First-principles data

PBEsol+D3(BJ) gives monoclinic Au2ZnSiS3Se (Cm) a calculated band gap of 0.9 eV.
DFT (r2SCAN) gives Cu2ZnSnS4 (I-4) (-2.4% uniaxial strain along [110]) an energy relative to the unstrained cell of 3.356 meV/atom and a uniaxial stress, positive in tension of -2.190 GPa.
hybrid DFT (HSE06) predicts that trigonal V2MoO6 (P-31m) ((0001)-plane biaxial strain: +2.4%) has a calculated band gap of 0.0 eV.
MS2 gives Ba3SnO5 (P-43m) a volume of 21 Å³ per atom.
DFT-PBEsol gives monoclinic Sr3CaAg8 (C2) (under 1 GPa pressure) a calculated band gap of 0.0 eV.
DFT-PBEsol gives tetragonal niobium monosulfide (NbS) (I41md) a bulk modulus of 201 GPa.
As measured, Y6WO12 (R-3) has a = 9.751, c = 9.309 Å (diffraction). As measured, Y6WO12 (Fm-3m) has a density of 6000 kg/m³. DFT (r2SCAN) predicts that Y6WO12 (R-3) has a lattice constant a of 9.769 Å, a lattice constant c of 9.328 Å, a density of 5.875 g/cm³, a mean distance to the nearest neighbour of 2.096 Å, a shortest distance from W to its first shell of neighbours of 1.942 Å and a longest distance from W to its first shell of neighbours of 1.942 Å.
When Al0.8Ga0.2Sb (alloy, F-43m) is measured, the band gap is 1.49 eV (300 K, cast ingot, p-type 8.6e17 to 2.8e18 cm-3, optical). DSH predicts that tetragonal GaAl4Sb5 (I-4m2) has a calculated band gap of 1.6 eV.
r2SCAN+D3(BJ) gives monoclinic Mo2ReS4Se2 (Cm) ((001)-plane biaxial strain: -1.5%) a lattice constant a of 12.40 Å, a lattice constant b of 3.190 Å, a lattice constant c of 9.668 Å, a density of 6.682 g/cm³, a mean distance to the nearest neighbour of 2.412 Å and a shortest distance from Se to its first shell of neighbours of 2.525 Å.
DFT (r2SCAN) predicts that Ag4Sn (C2/m) (+3.6% biaxial strain in the (100) plane) (remark: doubtful) has an energy relative to the unstrained cell of 8.749 meV/atom.
OFR2 gives cubic WCo7 (Fm-3m) (lattice fixed to that of WCu7) a magnetic moment of 1.1 μB per atom.
In the lab, C10H10Br4 (P21/c) at ambient pressure shows a volume of 12.87 Å³/atom (298 K, diffraction). r2SCAN+D3(BJ) predicts that monoclinic C10H10Br4 (P21/c) (under 6 GPa pressure) has a volume of 10 Å³ per atom.
hybrid DFT (HSE06) predicts that hexagonal Hf7P3 (P63mc) has a volume of 19 Å³ per atom.
DFT (r2SCAN) predicts that trigonal VTi2Si2C5 (P3m1) has an elastic constant C13 of 116.7 GPa, an elastic constant C33 of 320.4 GPa, an elastic constant C44 of 41.41 GPa, a largest spin moment on one atom of 0.499 μB, a Poisson's ratio (Hill average) of 0.331 and a longitudinal speed of sound in a polycrystal of 8.774 km/s.
HSE06+D3 gives cubic xenon (Xe) (Im-3m) an energy relative to the fcc structure of 4.69 meV/atom.
DFT (r2SCAN) predicts that monoclinic AuAgS4 (P2/c) has a formation energy of -0.1 eV per atom.
DFT (r2SCAN) gives Mg2Pb5S5Se2 (Cm) (-1% uniaxial strain along [010]) a longest distance from Se to its first shell of neighbours of 3.251 Å and a mean transverse strain of 0.297 %.
As measured, unstrained AgGaS2 (chalcopyrite, I-42d) has a density of 4.7 g/cm³ (298 K). hybrid DFT (HSE06) gives AgGaS2 (P3m1) (+1.5% uniaxial strain along [11-20]) a lattice constant a of 3.567 Å, a lattice constant c of 6.845 Å, a density of 5.262 g/cm³, a mean distance to the nearest neighbour of 2.418 Å, a shortest distance from Ag to its first shell of neighbours of 2.442 Å and a longest distance from Ag to its first shell of neighbours of 2.794 Å.
PET-OMat-S (machine-learned potential) predicts that rhombohedral Zr5Al2B3 (R-3m) has a lowest optical phonon at the zone centre (negative if imaginary) of 50.70 cm⁻¹.
rev-vdW-DF2 predicts that Ga4TeSe3 (P63mc) (+1.5% uniaxial strain along [1-100], other dimensions held) (remark: doubtful: the gap is so narrow that the bands may be inverted) has an electron effective mass of 0.06 electron masses.
MACE-MPA-0 (machine-learned potential) gives tetragonal TiPt2Al (P4/mmm) (lattice fixed to that of TiCu2Al) a shear modulus (Hill average) of 115.9 GPa, a Young's modulus (Hill average) of 312.7 GPa, an elastic constant C11 of 458.1 GPa, an elastic constant C12 of 262.2 GPa, an elastic constant C13 of 292.9 GPa and an elastic constant C33 of 497.9 GPa.
DFT-PBEsol gives ScPt5Sn2 (I4/mmm) a volume of 17 Å³ per atom.
DFT-PBEsol gives rhombohedral HgMgS2 (R3m) a hole mass (harmonic mean over directions) of 0.265 m_e, a shear modulus (Hill average) of 16.50 GPa, a Young's modulus (Hill average) of 45.25 GPa, an elastic constant C11 of 88.87 GPa and an elastic constant C12 of 49.65 GPa.
DFT-PBEsol predicts that triclinic BeAg2SiTe3S (P1) has a volume of 25 Å³ per atom.
r2SCAN+D3(BJ) predicts that orthorhombic PbH3Cl (Cmc21) has a volume of 18 Å³ per atom.
DFT-PBEsol predicts that tetragonal Y5NiS4 (I4/m) has a lowest optical phonon at the zone centre (negative if imaginary) of 106.3 cm⁻¹.
RPA@PBEsol predicts that tetragonal ScNiNSe (P4/mmm) (remark: doubtful: it includes the strain energy of another functional's geometry) has a formation energy of -0.7 eV per atom.
hybrid DFT (HSE06) gives La2AgAs2O (C2/m) (+1.6% uniaxial strain along [001]) a volume of 23 Å³ per atom.
rev-vdW-DF2 gives VMo3SSe7 (Pm) a formation energy of -0.7 eV per atom.
Experimentally, BN (hexagonal (layered), P63/mmc) has a smallest direct gap of 6.42 eV (film, 300 K, photocurrent excitation spectroscopy). optB88-vdW gives zincblende boron nitride a calculated smallest direct gap of 9.036 eV.
hybrid DFT (HSE06) gives rhombohedral potassium hexafluoroosmate(V) (KOsF6) (R-3) (remark: doubtful) an electron effective mass of 6.14 electron masses.
B1WC gives monoclinic mercurous azide (HgN3) (P21/c) (under 0.5 GPa pressure) a calculated smallest direct gap of 3.580 eV.